Computed values

- H2 K1 O6 Rb1 S2 (space group P1), 1/1 superlattice: HSE06+BSE binding energy of the lowest direct exciton 2.303 eV, energy of the lowest bright exciton 4.384 eV, refractive index at 589 nm with excitons 1.688
- Ca2 Mo1 O8 Se1 (space group P2/c), 2/2 superlattice: DFT-PBEsol calculated band gap 3.45 eV
- antifluorite Mg2C: DFT (LDA) volume 12.8 Å³ per atom
- Ba1 F1 Sb1 Zn1 (space group P4/nmm): DFT-r2SCAN formation energy -2.02 eV per atom
- Ag1 In1 Se2 (space group Pmn21): DFT-HSE06 density of states within about 0.4 eV of the Fermi level 0.037 states/eV per atom
- B4SbAsP2 (space group Pm), 1 + 1 superlattice: DFT-HSE06 calculated band gap 0.92 eV
- CaCoRuSiGe (space group P4mm), 2 + 2 superlattice: DFT-PBEsol volume 16.1 Å³ per atom
- TaSe2, sheet, two layers, parallel, Se over Se: HSE06+D3(BJ) work function 4.75 eV
- Ir3 Ru3 V2 (space group R-3m), 2/2 superlattice: PBEsol+DMFT largest lasting moment of a d shell in the paramagnet 0.148 μB, largest instantaneous moment of a d shell 1.829 μB, mass enhancement of the quasiparticles 1.154
- As2 S1 Te2, sheet, parallel bilayer, Te-on-As stacking: v2-sregTM ionization energy 4.88 eV
- Nb1 Ta2 W3 (space group R-3m): DFT-PBEsol calculated band gap 0.00 eV
- TiGeO4 (space group P21), 2 + 2 superlattice: DFT-PBEsol (remark: doubtful) electron effective mass 2.65 electron masses
- rock-salt KBr: DFT-PBEsol formation energy -1.85 eV per atom; vs experiment: formation enthalpy = -394 kJ/mol (298 K)
- Ti2CoAl2 (space group I4mm): GAM formation energy -0.38 eV per atom
- Co1 Fe1 Ga1 Ge1 (space group P4/mmm), 2/2 superlattice: BEEF-vdW (remark: doubtful: it includes the strain energy of another functional's geometry) formation energy -0.06 eV per atom
- Hf4 N2 Ti1 Zr1 (space group Cmmm), 2/2 superlattice: DFT-r2SCAN density of states within about 0.4 eV of the Fermi level 0.554 states/eV per atom
- VCr2 (space group Fd-3m): DFT-PBEsol volume 12.1 Å³ per atom
- Al1 Ga1 Re2 Si2 (space group P21/m), 2/2 superlattice: DFT-HSE06 (remark: doubtful) electron effective mass 0.48 electron masses
- TaTiCo2 (space group Pmmm), 3 + 3 superlattice: DFT-r2SCAN density of states within about 0.4 eV of the Fermi level 0.560 states/eV per atom, spin polarisation near the Fermi level 54.78 %, largest spin moment on one atom 1.702 μB
- Cl2 N1 P1 (space group Cmc21): HSE06+D3 electron effective mass 1.68 electron masses
- Fe3 Pt3 Ti2 (space group Pmmm): DFT-PBEsol (remark: doubtful) density 13.17 g/cm³, mean distance to the nearest neighbour 2.615 Å, lattice constant a 3.745 Å, lattice constant b 3.792 Å, lattice constant c 7.536 Å, mean distance from Ti to its 12 nearest neighbours 2.665 Å
- Co2 Ge1 Ir2 Si1 (space group P4mm), 1/1 superlattice: MS2 spin polarisation near the Fermi level -20.01 %, largest spin moment on one atom 1.237 μB
- A15 Mo3Ge (space group Pm-3n): DFT-r2SCAN volume 15.1 Å³ per atom
- Hf1 Mo2 N4 Ti1 V4 (space group Pmm2), 1/1 superlattice: PBEsol+DMFT calculated band gap 0.00 eV
- β-HgS: DFT-PBEsol volume 25.5 Å³ per atom; vs experiment: volume = 25.05 Å³/atom (diffraction)
- Ag1 Cd1 Y2 (space group Fm-3m): optB88-vdW (remark: doubtful: it includes the strain energy of another functional's geometry) formation energy -0.37 eV per atom
- As1 Cr1 Mn1 P1 (space group Pm), 1/1 superlattice: optB86b-vdW density of states within about 0.4 eV of the Fermi level 0.727 states/eV per atom, spin polarisation near the Fermi level 3.76 %, largest spin moment on one atom 1.958 μB
- Ga2 Ni3 Ta1 (space group P4/mmm): vdW-DF density of states within about 0.4 eV of the Fermi level 0.674 states/eV per atom
- Al2 Co1 Cu1 Pt1 (space group Pmm2), 1/1 superlattice: DFT-PBEsol formation energy -0.37 eV per atom
- Ag1 Au8 Cu1 In2 (space group Pmmm), 1/1 superlattice: HSE12s volume 17.8 Å³ per atom
- Co1 Mn1 Pt2 (space group P4/mmm): DFT-PBEsol (remark: not the ground state) formation energy -0.19 eV per atom
- S1 Ti1 (space group P-6m2): DFT-HSE06 density of states within about 0.4 eV of the Fermi level 0.133 states/eV per atom